DFT results

NbFeNiSi₂ [I-4m2, No. 119] by r2SCAN+rVV10 → electronic density of states near the Fermi level (within about 0.2 eV) 0.518 states/eV per atom
RhPd [P-6m2, No. 187] by DFT (LDA) → electronic density of states near the Fermi level (within about 0.2 eV) 2.000 states/eV per atom, mean Fermi velocity ⟨vF⟩ 2.699 10⁵ m/s, ħω_p (directional average) 6.439 eV, in-plane Drude plasma frequency 6.386 eV, Drude plasma frequency for light polarized along c 6.544 eV, directionally averaged resistivity–mean free path product 4.754 10⁻¹⁶ Ω m²
TaTiMo₂P₄ [Amm2, No. 38] by DFT-HSE06 → electronic density of states near the Fermi level (within about 0.2 eV) 0.261 states/eV per atom
FeB [Cmcm, No. 63], applied [100]–[001] shear of +6.75% by r2SCAN+rVV10 → electronic density of states near the Fermi level (within about 0.2 eV) 0.475 states/eV per atom, mean Fermi velocity ⟨vF⟩ 3.852 10⁵ m/s, near-EF spin polarization -47.31 %, maximum spin magnetic moment on a single atom 2.013 μB, E_strain 24.67 meV per atom, shear stress τ 14.61 GPa; vs experiment: unstrained FeB (Pnma): ordered moment 1.1 μB (for Fe, 4 K, magnetisation)